Computed values

We ran r2SCAN+rVV10 on Te2Se (#12) and found that its mass density is 6.44 g/cc, its decomposition energy (negative if stable) is 81 meV/atom, its atomization energy per atom is 2.51 eV per atom and its density of states at the Fermi level is 0.29 per eV per atom.
We ran DFT (r2SCAN) on the (211) surface of Cu2HgTiTe4 (P-42m) (remark: may be polar) and found that its surface formation energy is 0.4 J m⁻².
We ran DFT (r2SCAN) on Li3MgHf8Zr4N16 (#139) and found that its mean atomic volume is 11 A^3/atom.
When LiAuSb (#194) is calculated with DFT (PBEsol), the net magnetization is 0.0 μB per atom.
When Rb2Li2Mg3H4F6 (#139) is calculated with the Bethe-Salpeter equation (on r2SCAN's bands), the Bethe-Salpeter binding energy Eb of the first singlet exciton is 1.189 eV, the singlet–triplet exchange splitting of the lowest exciton is 483.6 meV, the f_osc (first bright exciton, optimal polarization) is 6.7 per nm³, the first bright exciton's total oscillator strength is 4.50 per nm³, the E(first non-dark singlet) − E(S1) is 375 meV and the E(first bright exciton) − E(S1) is 375 meV.
We ran r2SCAN+rVV10 on the Au2SbAsTe2(010) surface (#14) and found that its surface formation energy is 0.4 J m⁻².
When oxygen difluoride (#41) is calculated with r2SCAN+rVV10, the G-modulus is 4 GPa and the E is 10 GPa.
When Li2PdH4 (#139) is calculated with DFT (r2SCAN), the G-modulus is 12 GPa and the E is 32 GPa.
We ran hybrid DFT (HSE06) on PdSiSe3 (#12) and found that its computed minimum direct energy gap is 2.08 eV.
When the (102) surface of Hg2MoO4 (P21/c) is calculated with DFT (r2SCAN), the VBM depth below vacuum is 6.7 eV.
When NiSeS (#156) is calculated with r2SCAN+rVV10, the formation energy is -0.3 eV per atom.
We ran DFT (r2SCAN) on the (001) surface of Ca2ScTaO6 (P-1) (remark: may be polar) and found that its surface formation energy is 1.6 J m⁻².
We ran DFT (r2SCAN) on cobalt ditelluride (#62) and found that its mean atomic volume is 22 A^3/atom. In the lab, CoTe2 (Pnnm) shows a volume of 21.60 Å³/atom (diffraction).
When Y10AuP5S4 (P4/mmm) is calculated with DFT (r2SCAN), the net magnetization is 0.0 μB per atom.
We ran DFT (r2SCAN) on the Ca4HfTi3Si4O20(120) surface (#2) and found that its VBM depth below vacuum is 6.8 eV.
We ran DFT (r2SCAN) on Cu6Cr3RhMo4O24 (P1) and found that its G-modulus is 51 GPa and its E is 132 GPa.
When Ag5Pb2O6 (#162) is calculated with DFT (r2SCAN), the G-modulus is 18 GPa and the E is 52 GPa.
When Li2MgSc4Ge2Si6O24 (#2) is calculated with hybrid DFT (HSE06), the computed band gap is 6.2 eV.
When V7SbO20 (#1) is calculated with r2SCAN+rVV10, the static dielectric constant ε0 is 32.
When LiFeF4 (#14) is calculated with r2SCAN+U, the min. optical phonon freq. (Γ point) is 70 cm-1.
When corundum-type titanium sesquioxide (#167) is calculated with DFT (r2SCAN), the mass density is 4.63 g/cc, the decomposition energy (negative if stable) is -21 meV/atom, the atomization energy per atom is 6.74 eV per atom and the density of states at the Fermi level is 0.22 per eV per atom. Measurements on it find a density of 4.6 g/cm³ (trigonal) and a cohesive energy of 6.666 eV per atom.
When MgSb2O4 (#135) is calculated with DFT (r2SCAN), the mass density is 5.11 g/cc, the decomposition energy (negative if stable) is -53 meV/atom and the atomization energy per atom is 4.51 eV per atom. Experiment gives it a density of 5.09 g/cm³.
We ran hybrid DFT (HSE06) on In5As3S3 (#25) and found that its computed minimum direct energy gap is 1.00 eV.
We ran DFT (r2SCAN) on Cu3BS4 (#215) and found that its net magnetization is 0.0 μB per atom.